DFT results

Compound & Symmetry & System & Functional & Remark & Result & measured \\
\hline
alpha-Bi & - & (0001)-plane biaxial strain: +0.75% & PET-MAD-S 1.6 (machine-learned potential) & - & lowest optical phonon at the zone centre (negative if imaginary) 81.92 cm⁻¹ & - \\
FeCoPtNi & Pmmm & (001)-plane biaxial strain: +0.75% & GGA-PBE & - & density of states within about 0.2 eV of the Fermi level 0.749 states/eV per atom; mean Fermi velocity 3.367 10⁵ m/s; spin polarisation near the Fermi level -57.44 %; largest spin moment on one atom 2.981 μB; energy relative to the unstrained cell 1.127 meV/atom; mean in-plane stress, positive in tension 2.280 GPa & - \\
Al2AsSb & P3m1 & -1% uniaxial strain along [0001] & PET-OMat-S+D3(BJ) (machine-learned potential) & - & energy relative to the unstrained cell 0.943 meV/atom; uniaxial stress, positive in tension -1.165 GPa & - \\
RuNiGeSi & Pmn2$_1$ & - & vdW-DF-cx & doubtful: it includes the strain energy of another functional's geometry & formation energy -0.4 eV/atom & - \\
Ga2AlB3P6 & P3m1 & - & rev-vdW-DF2 & - & density of states within about 0.4 eV of the Fermi level 0.270 states/eV per atom & - \\
As$_2$Sn$_2$O$_7$ & Fd$\bar{3}$m & - & GGA-PBEsol & - & elastic constant C44 60.93 GPa; Poisson's ratio (Hill average) 0.306; longitudinal speed of sound in a polycrystal 6.614 km/s; transverse speed of sound in a polycrystal 3.496 km/s; elastic Debye temperature 506.0 K & - \\
WTiO4 & Pnc2 & - & RPBE & - & density of states within about 0.4 eV of the Fermi level 0.683 states/eV per atom & - \\
NbMo2ReS8 & Imm2, no. 44 & biaxial ε∥ = +1.5%, (010) plane & PBE+D3(BJ) & - & longest distance from S to its first shell of neighbours 2.456 Å; strain normal to the (010) plane -0.501 % & - \\
Ba2HfPbO6 & P4/mmm & -2.4% uniaxial strain along [001] & GGA-PBE & doubtful & hole mass (harmonic mean over directions) 1.022 m_e & - \\
Ru$_3$Ga$_4$ & C2/m & - & GGA-PBEsol & - & lowest optical phonon at the zone centre (negative if imaginary) 67.03 cm⁻¹ & - \\
Cs$_2$MnNiI$_6$ & P$\bar{3}$m1 & - & B3LYP & - & net magnetic moment 0.3 μB/atom & - \\
Cd5S2Se2Te & I-4m2 & - & GGA-PBEsol & - & elastic constant C13 46.68 GPa; elastic constant C33 62.10 GPa; elastic constant C44 22.01 GPa & - \\
LaYGeI$_2$ & - & freestanding sheet & HSE06@PBE & - & calculated band gap 0.7 eV & - \\
trigonal Te & P3$_1$21 & (10$\bar{1}$0)-plane biaxial strain: +0.75% & GGA-PBE & without LO-TO splitting & highest zone-center phonon frequency 129 cm-1 & unstrained Te (trigonal, P3121): highest zone-centre phonon = 140 cm⁻¹ (300 K, Raman scattering) \\
ThNi$_4$Al$_8$ & I4/mmm & - & r²SCAN & - & elastic constant C33 261.8 GPa; elastic constant C44 78.01 GPa; Poisson's ratio (Hill average) 0.228; longitudinal speed of sound in a polycrystal 6.576 km/s; transverse speed of sound in a polycrystal 3.905 km/s; elastic Debye temperature 526.8 K & - \\
TlSbPBr & R3m & (0001)-plane biaxial strain: +0.8% & PET-OMAD-S (machine-learned potential) & - & volume 28 Å³/atom & - \\
PbTiO3 & R3m & - & r²SCAN & - & energy relative to the Pm-3m structure -13.16 meV/atom & - \\
In2GaSb3 & Imm2 & - & MACE-MPA-0 (machine-learned potential) & - & shear modulus (Hill average) 20.30 GPa; Young's modulus (Hill average) 52.74 GPa; Poisson's ratio (Hill average) 0.299; Vickers hardness (empirical estimate) 3.066 GPa; longitudinal speed of sound in a polycrystal 3.610 km/s; transverse speed of sound in a polycrystal 1.933 km/s & - \\
ErNbMo$_2$ & P2/m & - & GGA-PBEsol & - & volume 18 Å³/atom & - \\
CdZnSSe & Pmm2 & (010)-plane biaxial strain: -1% & HSE06@PBE & - & calculated smallest direct gap 1.753 eV & Cd0.5Zn0.5S0.5Se0.5 (wurtzite, P63mc): band gap = 2.43 eV (film, 300 K, optical transmission) \\
CdMnTe2 & P4/mmm & - & GGA-PBEsol & not the ground state & volume 25 Å³/atom & - \\
NbP & I41md & +1.6% biaxial strain in the (001) plane & GGA-PBEsol & - & volume 16 Å³/atom & - \\
NbOTe & Cmmm & using the NbOSe cell parameters & GGA-PBEsol & - & density of states within about 0.2 eV of the Fermi level 0.504 states/eV per atom & - \\
ordered PdGe$_{0.25}$Si$_{0.75}$ & Pm & - & LAK & doubtful: it includes the strain energy of another functional's geometry & formation energy -0.3 eV/atom & - \\